Calculated properties

## Al4 Co3 (R-3m)
r2SCAN + SOC results
MAE density: -0.98 MJ/m³
anisotropy energy E_ani: -0.18 meV per magnetic atom

## Hf1 Mn1 Ru1 Zr1 (P4mm)
r2SCAN + SOC results
Mn orbital moment for magnetization along the a axis: -0.011 μ_B
Ru orbital moment for magnetization along the a axis: 0.014 μ_B

## Cu1 P1 Se3 (R-3)
HSE06 results
calculated bandgap energy: 0.24 eV

## film of Sn(100) on BiOCl(001)
r2SCAN+rVV10 results
vertical distance across the interface: 3.29 Å

## Au1 Mo1 Pd6 (P4/mmm)
r²SCAN results
abs(C_Q) for Au: 71.4 MHz
highest NQR transition frequency for Au: 35.7 MHz

## Ag2 Ge1 S3 (Cc)
GW (G0W0 from r2SCAN) results
calculated lowest direct bandgap: 1.75 eV
calculated band gap including spin-orbit coupling: 1.74 eV
calculated smallest direct gap including spin–orbit coupling (SOC): 1.74 eV
lab value: Ag2 Ge1 S3 (Cmc21): smallest direct gap 2.13 eV (powder, UV-vis diffuse reflectance), optical gap 2.04 eV (extrapolated as for an indirect gap, at an unstated temperature, by diffuse reflectance, on a polycrystalline sample)

## LaAuGa2Al (Imm2)
r²SCAN results
abs(C_Q) for Au: 37.5 MHz
highest NQR transition frequency for Au: 18.8 MHz

## Ba1 Mo2 O11 Se2 (Cmc2₁), at 300 K
r²SCAN results
grain-interior phonon thermal conductivity parallel to a at 100 nm grain size: 1.3 W/(m K)
b-axis κ_ph within one 100 nm crystallite: 0.91 W/(m K)
κ_L ∥ c (within one 100 nm grain): 0.97 W/(m K)

## Ge1 Hf1 Mn1 (P-62m)
r2SCAN + SOC results
orbital moment of Hf for c-axis magnetisation: -0.042 μ_B
orbital moment of Mn for c-axis magnetisation: 0.022 μ_B
Hf orbital moment for magnetization along the a axis: -0.040 μ_B
Mn orbital moment for magnetization along the a axis: 0.021 μ_B

## KGdTeSe (R3m)
r2SCAN + SOC results
orbital magnetic moment of gadolinium with spins along the b axis: 0.019 μ_B

## AgMnAuO4 (Imma)
r2SCAN+U results
EFG tensor eigenvalue V_zz for Au: 17.5 ×10²¹ V/m²
EFG asymmetry (Au): 0.65
abs(C_Q) for Au: 232 MHz
highest NQR transition frequency for Au: 124 MHz

## Bi2 Ca1 O6 Pd1 (R3)
r²SCAN results
rms thermal displacement of O atoms parallel to c at 298 K: 0.101 Å
rms thermal displacement of O atoms normal to the c axis at 298 K: 0.101 Å

## Au8 Co1 (I4/mmm)
r²SCAN results
average Co Bader charge: 0.66 e
average Au Bader charge: -0.08 e

## Au1 Ga1 Sc2 (P4/mmm)
r²SCAN results
EFG tensor eigenvalue V_zz for Au: 1.58 ×10²¹ V/m²
EFG asymmetry (Au): 0.00

## Pt1 Y2 (C2/m)
r²SCAN results
EFG tensor eigenvalue V_zz for Pt: -24.5 ×10²¹ V/m²
EFG asymmetry (Pt): 0.11

## V6Mo5Fe (Immm)
r2SCAN + SOC results
orbital moment of Fe for c-axis magnetisation: 0.052 μ_B
orbital magnetic moment of iron with spins along the b axis: 0.053 μ_B